{"formula": "KGa3", "sg": "Fm-3m", "xc": "DFT (PBEsol)", "density [g/cm³]": 4.813, "mean distance to the nearest neighbour [Å]": 3.030, "lattice constant a [Å]": 6.997, "mean distance from Ga to its 8 nearest neighbours [Å]": 3.030}
{"formula": "Mg2ZnO3", "sg": "P-1", "case": "neutral V_O center (site 2 of 4), 24-site supercell", "xc": "DFT (PBEsol)", "mean outward shift of the defect site's first shell of neighbours [Å]": -0.015, "largest shift of a host atom [Å]": 0.452}
{"formula": "In2GaAlN4", "sg": "I-4", "case": "neutral N_i center, 32-site supercell", "xc": "r2SCAN meta-GGA", "calculated widest gap near the Fermi level [eV]": 0.842, "calculated gap between filled and empty levels [eV]": 0.000}
{"formula": "TiPtSi2", "sg": "Pmn21", "xc": "WC", "density of states within about 0.2 eV of the Fermi level [states/eV per atom]": 0.376}
{"formula": "layered LiTiO2", "sg": "R-3m", "case": "neutral V_Li center, 28-site supercell", "xc": "DFT (PBEsol)", "mean outward shift of the defect site's first shell of neighbours [Å]": 0.084, "largest shift of a host atom [Å]": 0.086}
{"formula": "GaPO4", "sg": "I-4", "experimental value": "GaPO4 (P3121): volume 12.60 Å³/atom (173 K, diffraction)", "xc": "SevenNet-l3i5 (machine-learned potential)", "volume [Å³ per atom]": 15.6}
{"formula": "TiTaNbC3", "sg": "P3m1", "case": "(11-20) surface, 6.2 Å film", "xc": "DFT-LDA", "work function [eV]": 4.36}
{"formula": "Ta2TiC3", "sg": "Immm", "case": "(001)-oriented surface, 14.0 Å thin film", "xc": "r2SCAN meta-GGA", "density of states within about 0.2 eV of the Fermi level [states/eV per atom]": 0.303}
{"formula": "B20 AlPt", "sg": "P213", "case": "neutral Pt vacancy, 32-atom cell, Pt-rich", "xc": "MACE-MPA-0 (machine-learned potential)", "formation energy [eV]": 2.04}
{"formula": "matlockite-type BaFCl", "sg": "P4/nmm", "case": "neutral Ba vacancy, 24-atom cell", "xc": "PBE+D3(BJ)", "net spin moment of the cell [μB]": 2, "largest spin moment on one atom [μB]": 0.319}
{"formula": "TiO2", "sg": "P6222", "case": "Yb substituting for Ti, 1 in 9", "xc": "r2SCAN meta-GGA", "net spin moment of the cell [μB]": 2, "largest spin moment on one atom [μB]": 1.087}
{"formula": "K2PdCl6", "sg": "Fm-3m", "experimental value": "a = 9.74 Å (K2PtCl6 type)", "xc": "DFT (PBE)", "lattice constant a [Å]": 9.913, "density [g/cm³]": 2.709, "mean distance to the nearest neighbour [Å]": 2.603, "shortest distance between two atoms [Å]": 2.344}
{"formula": "Rh3Si2", "sg": "P-3m1", "case": "Co_Rh center (12-fold site), sublattice concentration 1/18", "xc": "PET-OMat-S (machine-learned potential)", "substitution energy [eV]": 0.81}
{"formula": "PdNiAg2", "sg": "Pmmm", "case": "(110)-oriented surface, 6.9 Å thin film", "xc": "PET-OMat-S (machine-learned potential)", "surface energy [J/m²]": 1.03}
{"formula": "w-BN", "case": "C_N center, sublattice concentration 1/18", "xc": "DFT (PBEsol)", "substitution energy [eV]": 4.65}
{"formula": "Cs2SnCl2I4", "sg": "I4/mmm", "xc": "r2SCAN meta-GGA", "volume [Å³ per atom]": 42.1}